Calculated properties

LAK predicts that Ba2Zn (space group Amm2) has a density of states within about 0.2 eV of the Fermi level of 0.912 states/eV per atom and a mean Fermi velocity of 3.260 10⁵ m/s.

hybrid DFT (HSE06) gives ordered Y₂P₀.₅Sb₀.₅Bi (space group P2/m) a volume of 29 Å³/atom.

DFT (r2SCAN) predicts that ordered Mg₀.₅Cd₀.₅Te (space group P-4m2) ((001)-plane biaxial strain: +1.2%) has a lattice constant a of 4.667 Å, a lattice constant c of 6.375 Å, a density of 4.688 g/cm³, a mean distance to the nearest neighbour of 2.814 Å, a shortest distance from Cd to its first shell of neighbours of 2.850 Å and a longest distance from Cd to its first shell of neighbours of 2.850 Å.

PET-MAD-S 1.6 (machine-learned potential) predicts that ordered Cd₀.₂₅Hg₀.₇₅S₀.₂₅Se₀.₇₅ (space group Pm) has a bulk modulus of 49 GPa.

AK13 gives SrC₂ (space group C2/m) (at the lattice parameters of CaC₂) a calculated smallest direct gap of 3.373 eV.

DFT (r2SCAN) predicts that CdSnGeZnO4 (space group Pm) (+1.5% shear strain between [010] and [001]) has a lowest optical phonon at the zone centre (negative if imaginary) of 55.34 cm⁻¹, a mean electronic relative permittivity of 7.591 and a long-wavelength refractive index (mean over directions) of 2.755.

MACE-MPA-0 (machine-learned potential) predicts that TaRuCu4 (space group F-43m) has a lowest optical phonon at the zone centre (negative if imaginary) of 96.67 cm⁻¹.

DFT (PBEsol) gives ordered Mg₀.₅Cd₀.₅Se₀.₅S₀.₅ (space group Pmm2) ((001)-plane biaxial strain: -2.25%) a calculated band gap of 0.5 eV.

DFT (LDA) gives W2NiAl3 (space group R-3m) (-3% uniaxial strain along [0001]) a density of states within about 0.2 eV of the Fermi level of 0.394 states/eV per atom.

DFT (PBEsol) predicts that Ta₂NbRu₆Pt₃ (space group C2/m) has a volume of 15 Å³/atom.

CHGNet 0.3.0 (machine-learned potential) predicts that Ga₄BAs₅ (space group I-4m2) (uniaxially strained by -2% along [100]) has a volume of 21 Å³/atom.

DFT (r2SCAN) gives Cu₂Al₃ (space group P-3m1) (uniaxially strained by -1% along [11-20]) a volume of 14 Å³/atom.

PBEsol+SOC gives TiTa (space group P4/mmm) a density of states within about 0.2 eV of the Fermi level of 1.911 states/eV per atom.

GLLB-SC predicts that ZnCdHg2S4 (space group I-4) has a calculated band gap of 1.3 eV.

PBEsol+DMFT gives ordered Hf₀.₅Ti₀.₅Te₂ (space group I-4m2) a largest lasting moment of a d shell in the paramagnet of 0.151 μB, a largest instantaneous moment of a d shell of 1.565 μB and a mass enhancement of the quasiparticles of 1.112.

DFT (PBEsol) gives W₃Ti (space group Pmm2) (remark: doubtful) a density of states within about 0.2 eV of the Fermi level of 0.883 states/eV per atom.

r2SCAN+D3(BJ) gives Ba₂AlTaO₆ (space group Fm-3m) a calculated band gap of 4.2 eV.

Measurements on MgTiO3 (R-3) find a highest zone-centre phonon of 714 cm⁻¹ (powder, 293 K, Raman spectroscopy). DFT (PBEsol) predicts that MgTiO₃ (space group Cmcm) (remark: without LO-TO splitting) has a highest zone-center phonon of 702 cm-1.

DFT (LDA) gives MgIn₂Se₄ (space group P-42m) a calculated band gap of 1.0 eV.

DD-RSH-CAM predicts that SrMgTi₂N₄ (space group P4mm) has a calculated band gap of 2.0 eV.

Experiment gives ZnS (4-layer polytype, P63mc) at ambient pressure a volume of 19.81 Å³/atom (diffraction). r2SCAN0 predicts that ZnS (space group P6₃mc) (at 10 gigapascals) has a volume of 18 Å³/atom.

B3LYP predicts that WO3 (space group P-421m) (+1.5% biaxial strain in the (001) plane) has a lowest optical phonon at the zone centre (negative if imaginary) of 64.09 cm⁻¹.

PET-OMat-S (machine-learned potential) predicts that YZnGa (space group P63mc) (at 4 GPa) (remark: without LO-TO splitting) has a highest zone-center phonon of 225 cm-1.

DFT (PBEsol) predicts that MAX-phase V₂GeC has a formation energy of -0.6 eV/atom.